DFT results

compound; symmetry; case; method; remark; result; measured
indium monosulfide; P63mc; -; PBE+D3(BJ); -; effective mass of electrons 0.14 m₀; InS (orthorhombic, Pnnm): electron mass 0.4 m_e
D03 triiron aluminide; -; -; r2SCAN; -; "density of electronic states g(E) within roughly 0.2 eV on either side of the Fermi level 0.917 states/eV per atom; ⟨vF⟩ 3.113 10⁵ m/s; spin polarisation of the electronic states near the Fermi level -61.51 %; largest on-site spin moment 2.508 μ_B"; ordered moment 2.14 μB (for Fe, Fe I site)
NiPd2PtGe4; Pm; under biaxial strain of +0.5% in the (001) plane; AM05; -; density of electronic states g(E) within roughly 0.2 eV on either side of the Fermi level 0.314 states/eV per atom; -
WVN2; P4/mmm; -; PBE; -; cell volume per atom 9.7 Å³ per atom; -
BiNbLi2O6; R-3; under biaxial strain of +4.5% in the (0001) plane; HSE06@PBE; -; computed band gap 2.15 eV; -
VTaO5; Pm; under an applied pressure of 3 GPa; PBEsol; -; "unit-cell parameter a 3.747 Å; b-axis length 3.603 Å; cell length c 6.285 Å; calculated density 6.197 g/cm^3; mean nearest-neighbour distance 1.817 Å; distance from oxygen to the closest atom in its first coordination shell 1.677 Å"; -
Nb2TiVO8; Pmmm; -; LAK; -; magnetization M 0.22 μ_B/atom; -
AlGaNP; Pmc21; -; SevenNet-l3i5 (machine-learned potential); without LO-TO splitting; highest-frequency Γ mode without LO–TO splitting 566 cm^-1; -
PtNiSi; F-43m; -; LDA; -; "density of electronic states g(E) within roughly 0.2 eV on either side of the Fermi level 0.492 states/eV per atom; ⟨vF⟩ 5.812 10⁵ m/s"; -
HfVS4; P2/m; -; PBE+D3(BJ); -; magnetization M 0.17 μ_B/atom; -
Zn2CaAs2; P-3m1; -; HSE06@PBE; -; computed band gap 1.17 eV; -
TiWNb2O8; Pm; under biaxial strain of +1.6% in the (001) plane; PBE; -; "density of electronic states g(E) within roughly 0.4 eV on either side of the Fermi level 0.528 states/eV per atom; average in-plane normal stress (+ tensile, − compressive) 4.204 GPa"; -
potassium phosphide; P63/mmc; -; revPBE; -; cell volume per atom 37.7 Å³ per atom; -
orthorhombic strontium zirconate; Pnma; under biaxial strain of +1.5% in the (001) plane; PBEsol; -; "first-shell O bond distance (max.) 2.116 Å; strain along the (001) plane normal -1.234 %"; -
B3P2As; Imm2; -; PET-OMat-S+D3(BJ) (machine-learned potential); -; lowest optical-branch frequency at the BZ center (negative for an imaginary mode) 221.0 cm^-1; -
Al4Se3S; P3m1; +2.4% biaxial strain in the (0001) plane; r2SCAN+D3(BJ); -; strain along the (0001) plane normal -1.300 %; -
ordered CsTa0.5Nb0.5O3; P4/mmm; -; r2SCAN; -; cell volume per atom 13.9 Å³ per atom; -
TiCdCu2S4; I-42m; under biaxial strain of -2.25% in the (110) plane; PET-MAD-S 1.6 (machine-learned potential); -; lowest optical-branch frequency at the BZ center (negative for an imaginary mode) 56.21 cm^-1; -
scandium tantalate; P-4m2; -; PBE; -; cell volume per atom 10.8 Å³ per atom; -
Ni2CoSi6; Immm; under biaxial strain of -0.75% in the (001) plane; PBEsol; -; "electronic DOS g(EF) 0.140 states/eV per atom; strain energy 1.535 meV atom⁻¹; average in-plane normal stress (+ tensile, − compressive) -2.530 GPa"; -
ordered Ge0.5Si0.5O2; C2; +4.5% axial strain in the [001] direction; rigid-ion Morse (force field); -; cell volume per atom 19.4 Å³ per atom; -
CuBiNb2O6; Pmm2; -; PBEsol; -; computed lowest direct bandgap 0.394 eV; -
cubic perovskite lead hafnate; -; starting symmetry: Pmmm; AM05; -; computed lowest direct bandgap 2.429 eV; PbHfO3 (perovskite, Pbam): band gap 3.4 eV (optical measurement)
La2TiAlS6; P4/mmm; -; PBEsol; -; ΔEf -1.55 eV per atom; -
In2Al4N5Sb; P3m1; -; rev-vdW-DF2; -; "calculated density 5.052 g/cm^3; mean nearest-neighbour distance 2.026 Å; unit-cell parameter a 3.200 Å; cell length c 19.62 Å; mean first-shell distance ⟨R⟩ for the Sb site 2.764 Å"; -
Ag3LiCl4; C2/m; in the LiAg3Br4 lattice; PW91; -; computed lowest direct bandgap 1.484 eV; -
Heusler ScCu2In; Fm-3m; -; SevenNet-0 (machine-learned potential); -; cell volume per atom 16.5 Å³ per atom; volume 16.09 Å³/atom (diffraction)
InGaN2; P-4m2; +0.5% biaxial strain in the (001) plane; GW (G0W0 from PBE); -; computed lowest direct bandgap 0.895 eV; In0.5Ga0.5N (alloy, wurtzite, P63mc): band gap 1.75 eV (film, 295 K, optical absorption)
SrTi2ZrO6; P4/mmm; -; PBEsol; doubtful; largest on-site spin moment 0.000 μ_B; -
ordered MgHf0.5Zr0.5O3; P4/mmm; -; PBEsol; doubtful; directionally averaged hole effective mass (harmonic mean) 1.741 m₀; -
Sn3Pb3STe5; Pmmm; +0.75% axial strain in the [001] direction; r2SCAN; -; "first-shell Te bond distance (max.) 3.280 Å; strain averaged over the two transverse directions -0.213 %"; -
SnSb2Se2Te2; R-3m; -; PET-OMat-S (machine-learned potential); -; lowest optical-branch frequency at the BZ center (negative for an imaginary mode) 35.74 cm^-1; -